{"compound": "orthorhombic ordered Ge₀.₈₇₅Si₀.₁₂₅", "space_group": "Pmm2, orthorhombic", "system": "-1.5% (100) biaxial strain", "method": "PET-MAD-S 1.6 (machine-learned potential)", "E_strained − E_unstrained [meV/atom]": 4.464, "average in-plane stress (tensile positive) [GPa]": -2.127}
{"compound": "monoclinic Sr₃Nb₂S₇", "space_group": "C2/m, monoclinic", "method": "PET-OMat-S (machine-learned potential)", "V/N [Å³ per atom]": 24.0}
{"compound": "Ba4ScNbSe8", "space_group": "C2/m", "method": "PET-MAD-S 1.6 (machine-learned potential)", "remark": "without LO-TO splitting", "highest-frequency Γ mode without LO–TO splitting [cm^-1]": 290}
{"compound": "rhombohedral vanadium monosulfide", "space_group": "R3̄m, rhombohedral", "method": "WC", "remark": "doubtful", "DOS near E_F (about ±0.4 eV) [states/eV per atom]": 0.654}
{"compound": "orthorhombic BeZnO₂", "space_group": "Pmn2₁, orthorhombic", "system": "-3% (001) biaxial strain", "method": "HSE06@PBE", "theoretical E_g (direct) [eV]": 4.139}
{"compound": "rhombohedral AlGaO₃", "space_group": "R3̄, rhombohedral", "method": "DFT (PBE)", "E_form [eV per atom]": -2.38}
{"compound": "Zn4InFeO7", "space_group": "P63/mmc", "method": "PBE+U", "E_form [eV per atom]": -1.79}
{"compound": "cubic WMn", "space_group": "Pm3̄m, cubic", "method": "MACE-MPA-0 (machine-learned potential)", "G_Hill [GPa]": 73.41, "Hill-averaged Young's modulus [GPa]": 199.3, "energy per atom referenced to the Cmmm structure [meV/atom]": -6.41, "Poisson's ratio ν_H in the Hill approximation": 0.357, "aggregate compressional wave velocity V_P [km s⁻¹]": 4.707, "v_t (polycrystal) [km s⁻¹]": 2.219}
{"compound": "trigonal MoVS₃Te", "space_group": "P3m1, trigonal", "system": "+1.2% (0001) biaxial strain", "method": "PBE+D3(BJ)", "magnetic moment per atom [μB per atom]": 0.11}
{"compound": "cubic arsenic", "space_group": "Pm3̄m, cubic", "method": "r2SCAN meta-GGA", "V/N [Å³ per atom]": 19.8, "experimental value": "As (R-3m): volume = 21.33 Å³/atom (78 K, diffraction)"}
{"compound": "SnC7", "space_group": "P-43m", "system": "on the lattice of GeC7", "method": "DFT-LDA", "electron effective mass m* [m_e]": 0.46}
{"compound": "tetragonal Y₂CoTiO₆", "space_group": "P4/mmm, tetragonal", "method": "DFT (PBE)", "DOS near E_F (about ±0.2 eV) [states/eV per atom]": 0.172, "highest spin moment of any atom [μ_B]": 0.665}
{"compound": "titanium dioxide-II", "space_group": "Pbcn, orthorhombic", "system": "-2.4% (010) biaxial strain", "method": "GFN1-xTB (tight binding)", "V/N [Å³ per atom]": 8.9, "experimental value": "unstrained TiO2 (P42/mnm): volume = 10.41 Å³/atom (diffraction)"}
{"compound": "hexagonal actinium chloride", "space_group": "P6₃/m, hexagonal", "method": "DFT (PBEsol)", "electron effective mass m* [m_e]": 0.87}
{"compound": "trigonal ZrTi₆Co₃Pt₁₈", "space_group": "P3̄m1, trigonal", "method": "DFT (PBE)", "highest spin moment of any atom [μ_B]": 1.000}
{"compound": "FeCl3", "space_group": "Pm-3m", "system": "at 2 GPa", "method": "DFT (PBEsol)", "unit-cell parameter a [Å]": 4.628, "calculated density [g/cc]": 2.717, "average nearest-neighbor distance ⟨d_NN⟩ [Å]": 2.314, "min. Cl–1NN distance [Å]": 2.314, "distance from chlorine to the furthest atom in its first coordination sphere [Å]": 2.314, "relative volume variation [%]": -3.547, "experimental value": "FeCl3 (R-3) at ambient pressure: density = 2.898 g/cm³ (298 K)"}
{"compound": "orthorhombic ordered Sn₀.₅Ge₀.₅O₂", "space_group": "Cmmm, orthorhombic", "system": "+0.5% (001) biaxial strain", "method": "rigid-ion Morse (force field)", "remark": "without LO-TO splitting", "highest-frequency Γ mode without LO–TO splitting [cm^-1]": 906}
{"compound": "orthorhombic ordered Cs₀.₅Rb₀.₅Ag₂I₃", "space_group": "Amm2, orthorhombic", "system": "under uniaxial strain of +1.2% in the [010] direction", "method": "DFT (PBEsol)", "distance from iodine to the furthest atom in its first coordination sphere [Å]": 2.922, "average strain perpendicular to the loading direction [%]": -0.401}
{"compound": "hexagonal potassium telluride", "space_group": "P6₃/mmc, hexagonal", "method": "DFT (PBEsol)", "V/N [Å³ per atom]": 36.4, "experimental value": "K2Te (Fm-3m): volume = 45.15 Å³/atom (diffraction)"}
{"compound": "trigonal Y₂PTe₂Se", "space_group": "P3̄m1, trigonal", "method": "MACE-MPA-0 (machine-learned potential)", "elastic stiffness constant C44 [GPa]": 38.62, "Poisson's ratio ν_H in the Hill approximation": 0.315, "aggregate compressional wave velocity V_P [km s⁻¹]": 4.125, "v_t (polycrystal) [km s⁻¹]": 2.143, "Debye temperature derived from elastic moduli [K]": 241.8}
{"compound": "Hf4ZrW3C8", "space_group": "Cm", "method": "SevenNet-0 (machine-learned potential)", "remark": "without LO-TO splitting", "highest-frequency Γ mode without LO–TO splitting [cm^-1]": 648}
{"compound": "orthorhombic NaBBr₄", "space_group": "Cmcm, orthorhombic", "method": "AM05", "remark": "doubtful: it includes the strain energy of another functional's geometry", "E_form [eV per atom]": -0.89}
{"compound": "GeBi₂Te₄", "system": "atomically thin sheet", "method": "DFT (PBEsol)", "remark": "doubtful", "electron affinity (EA) [eV]": 4.82}
{"compound": "hexagonal ordered Sn₀.₅Ge₀.₅", "space_group": "P6₃mc, hexagonal", "method": "SevenNet-0 (machine-learned potential)", "K_0 [GPa]": 41}